Computed values

Mg2Zn4Se5Te (space group Cm), +2% biaxial strain in the (100) plane
functional: evGW@r²SCAN
theoretical band gap: 2.67 eV

W2Ru3Ni (space group Cm), -2.4% biaxial strain in the (100) plane
functional: DFT (PBEsol)
theoretical band gap: 0.00 eV

MnS2 (space group Fmm2)
functional: rev-vdW-DF2+SOC
theoretical band gap: 0.00 eV
experimental value: MnS2 (Pa-3): band gap = 2.0 eV (approximate value quoted from Zhou et al.)

Ge3In2Te6 (space group #166)
functional: DFT-LDA
theoretical band gap: 0.00 eV

KAgHgS2 (space group #12), +3% biaxial strain in the (010) plane
functional: HLE16
theoretical band gap: 1.50 eV

In4AlN4Sb (space group #160), -1% biaxial strain in the (0001) plane
functional: r2SCAN meta-GGA
theoretical band gap: 0.00 eV

AlB3N4 (space group #160)
functional: r2SCAN meta-GGA
theoretical band gap: 3.58 eV

CmS2 (space group #11), -1.6% uniaxial strain along [001]
functional: PBEsol+D4
theoretical band gap: 0.00 eV

Li2CuTaS4 (space group #7)
functional: LC-ωPBE
theoretical band gap: 7.54 eV

Co6PtNi (space group #25)
functional: LDA (VWN)
theoretical band gap: 0.00 eV

TeS (space group #1)
functional: HSE06 hybrid DFT
theoretical band gap: 1.25 eV

Al2Ga2BP5 (space group #160), R3m order with 29% unlike pairs
functional: GW (G0W0@r²SCAN)
theoretical band gap: 1.70 eV

ZrSnPt2Se8 (space group #10)
functional: r2SCAN meta-GGA
theoretical band gap: 0.60 eV

MgHg3S4 (space group #160), +1% uniaxial strain along [1-100]
functional: PBEsol+D3
theoretical band gap: 0.19 eV

Al2SiSe (space group #122), at 4 GPa
functional: evGW0@r²SCAN
theoretical band gap: 1.88 eV

Fe7Ru (space group #225)
functional: OFR2
theoretical band gap: 0.00 eV